DFT results

GGA-PBEsol run on oP10-B4Fe(010) slab, 10.5 Å thick film finished: DOS within ~0.2 eV of EF = 0.309 states/eV per atom
GGA-PBE run on MnTe2Zr6 (P31m) finished: lattice parameter a = 7.820 Å, cell length c = 3.637 Å
PBE+D3(BJ) run on Hf4SSe7 (P1), Sb(Se) defect (site 5 of 7), 1 in every 14 substituted finished: lattice parameter a = 3.690 Å, b-axis lattice constant = 6.407 Å, cell length c = 12.72 Å, avg. dopant–NN distance (3 neighbors) = 2.930 Å, ΔV/V (per-atom volumes) = 0.092 %
r²SCAN run on Si2CGe (P-4m2), Al substituting for Si (next to 4 C), 25% Al finished: lattice parameter a = 3.418 Å, cell length c = 10.49 Å, avg. dopant–NN distance (4 neighbors) = 2.057 Å, ΔV/V (per-atom volumes) = 1.585 %
HSE run on GaMgO4Sc (R3m) finished: calculated energy band gap = 5.0 eV
PBE+D3(BJ) run on Cd3O4Zn (P-43m), In(Zn) defect, 1 in every 4 substituted (remark: doubtful) finished: ΔE_sub = -0.4 eV
PET-OMat-S (machine-learned potential) run on Ge2Si3Sn(11-20) slab (P3m1), 6.0 Å film with H-terminated surfaces finished: surface formation energy with respect to the bulk and H2 molecules = 0.079 J m-2
LDA run on N6Sc5Y (P-3m1) finished: DOS within ~0.4 eV of EF = 0.044 states/eV per atom
GGA-PBE run on CoO3Sn (R-3) finished: maximum local spin moment = 2.677 μB
PBE+D3(BJ) run on ScSbSe2Te (R3m) finished: lattice parameter a = 3.983 Å, cell length c = 28.63 Å, density ρ = 5.728 g cm⁻³, average nearest-neighbour interatomic distance = 2.791 Å, average spacing between adjacent layers = 9.542 Å
LDA run on zinc-blende BN finished: orientationally averaged electronic relative permittivity εr,∞ = 4.542, directionally averaged long-wavelength refractive index = 2.131, birefringence (ne − no) = 0.000; vs measured: electronic permittivity 4.5 (cubic, 300 K), refractive index 2.12 (cubic); BN (hexagonal layered (hBN), P63/mmc): size of the birefringence 0.9 (single crystal, at 250 nm, optically negative, imaging spectroscopic ellipsometry)
LDA run on PbS2Sn(110) slab (P4/mmm), 8.8 Å thick film finished: VBM depth below vacuum = 4.0 eV
rSCAN run on Ga2SeTe (R3m), atomically thin sheet, thickness of 2 layers (remark: doubtful) finished: VBM depth below vacuum = 5.1 eV
GGA-PBE run on Nb2Zr (Fmmm) finished: calculated energy band gap = 0.0 eV
GGA-PBE run on diamond cubic Si(111) slab, 9.5 Å film with H-terminated surfaces finished: electron affinity (EA) = 3.7 eV
r²SCAN run on Hf2PtCu (P4/mmm), (110) surface, 4.7 Å film finished: E_vac − EF = 4.1 eV
LDA run on Ta3NbP4 (C2) (remark: doubtful: it includes the strain energy of another functional's geometry) finished: NbP–TaP mixing energy (I41md endmembers as reference) = -1.239 meV/atom
GGA-PBE run on Ir2Ni, (0001)-oriented film, slab thickness ca. 13 Å, Miller indices {111} in the underlying cubic lattice, Pd substitution at the outermost Ir positions finished: average nearest-neighbour interatomic distance = 2.591 Å, distance between the outermost atomic planes = 10.57 Å, substituent–host nearest-neighbor distance in the film = 2.630 Å
GGA-PBEsol run on Mo2C (Pbcn), (010) surface, 12.1 Å film finished: E_vac − EF = 3.9 eV; vs measured: Mo2C (phase not stated): work function 4.74 eV
LAK run on Sc2AlN3 (Cmcm), (001) surface, 8.7 Å film (remark: doubtful: it includes the strain energy of another functional's geometry) finished: E_surf = 1.0 J m-2
PBE+D3(BJ) run on NbS2Se2W (P-6m2), W(Nb) (q = 0) defect, 24-atom supercell, elemental reference states finished: E_form = 0.7 eV
GGA-PBEsol run on AgAlF5K (Pmmm) finished: highest zone-center phonon frequency of the computed cell = 636.1 cm⁻¹
r²SCAN run on NbP2Ta (Imm2) finished: lattice parameter a = 3.324 Å, b-axis lattice constant = 3.336 Å, cell length c = 11.43 Å, density ρ = 8.800 g cm⁻³, average nearest-neighbour interatomic distance = 2.531 Å, separation of the closest pair of atoms = 2.529 Å
MACE-MPA-0+D3(BJ) (machine-learned potential) run on AlCu2GaS4 (I-4), Cu(Ga) (q = 0) defect, 32-atom supercell, elemental reference states finished: E_form = 1.4 eV
LDA run on LiI, (110) film, about 10 Å thick, with Ag for the outermost Li finished: calculated min. direct gap = 1.589 eV
GGA-PBE run on HfSiC2 (P3m1) finished: calculated widest band gap in the vicinity of the Fermi level = 0.764 eV, calculated HOMO-LUMO energy gap ΔEHL = 0.764 eV
r²SCAN run on GeSi (I-4m2), In(Si) defect (next to 2 Ge and 2 Si), 1 in every 15 substituted finished: lattice parameter a = 3.957 Å, cell length c = 16.69 Å, avg. dopant–NN distance (4 neighbors) = 2.566 Å, ΔV/V (per-atom volumes) = 1.997 %
GGA-PBEsol run on Co2Mo2Ni (I4/mmm), Zn(Co) defect, 1 in every 10 substituted finished: lattice parameter a = 2.598 Å, cell length c = 18.41 Å, avg. dopant–NN distance (12 neighbors) = 2.594 Å, ΔV/V (per-atom volumes) = 0.776 %
GGA-PBEsol run on bixbyite In2O3, Mo(In) defect (site 2 of 2), 1 in every 16 substituted finished: ΔE_sub = 0.7 eV
HSE06@PBE run on SSe3W2 (Cm), atomically thin sheet, 1-layer finished: calculated min. direct gap = 2.077 eV
LDA run on Ni(001) slab (Fm-3m), 10.6 Å thick film finished: E_vac − EF = 5.0 eV; vs measured: work function 5.22 eV ((001) face)
GGA-PBE run on theta-Al2O3 (C2/m), (100) surface, 17.4 Å film finished: average nearest-neighbour interatomic distance = 1.801 Å, z_max − z_min of the slab's atomic positions = 15.50 Å, separation of the closest pair of atoms = 1.761 Å